Computed values

r²SCAN+rVV10 gives rhombohedral Rb2Pt3O8 (R-3m) a net spin moment of 0.00 μB per atom.
r²SCAN predicts that Li4MoO5 (I4/m) has a formation enthalpy of -2.24 eV atom⁻¹.
r²SCAN gives hexagonal KHgPb (P63/mmc) a mass density of 7.69 g cm⁻³, an E_coh per atom of 1.58 eV atom⁻¹ and a total DOS at the Fermi energy of 0.45 per eV per atom.
r²SCAN0 predicts that olivine-type sodium tetrafluoroberyllate has an atomic volume of 12.1 Å^3/atom. Experimentally, it has a volume of 12.49 Å³/atom (diffraction).
r²SCAN+U predicts that LiCrGeO4 (P4122) has a ferromagnetic stabilization energy at fixed geometry of -22.8 meV per magnetic atom, a shift in FM stabilisation energy relative to antiparallel order for each 1% of volume expansion of 2.65 meV per magnetic atom, a ferromagnetic moment size normalised to that in the antiparallel configuration of 1.01, a relative volume difference between parallel and antiparallel spin alignments (parallel minus antiparallel) of 0.40 %, a −Δ(EFM − E_AFM)/(EFM − E_AFM) for a 1% volume increase of 11.6 % and a stabilisation energy of antiparallel over parallel spin order on the same fixed structure of 23 meV per magnetic atom.
r²SCAN gives orthorhombic BaTiFeAs2 (Cmme) a net spin moment of 0.40 μB per atom.
r²SCAN predicts that hexagonal LiY2AlSi2 (P-62m) has a theoretical electronic band gap of 0.00 eV.
r²SCAN predicts that rhombohedral Ta2CuBe3 (R-3m) has an atomic volume of 11.9 Å^3/atom.
r²SCAN+rVV10 gives tetragonal CsCd2Se3 (P41212) (remark: the crystal is unstable) an energy release (−ΔE) on reactive uptake of O2 of 3.48 eV per molecule.
HSE06 gives Li2BeGeO4 (C2221) a theoretical electronic band gap of 6.38 eV.
r²SCAN+U predicts that CaMn7O12 (Im-3) has a mass density of 5.08 g cm⁻³, a ΔE vs. competing phases of -2 meV atom⁻¹ and a total DOS at the Fermi energy of 0.12 per eV per atom.
HSE06 predicts that orthorhombic Cs2Ba(O2)2 (Fddd) has a theoretical electronic band gap of 3.20 eV.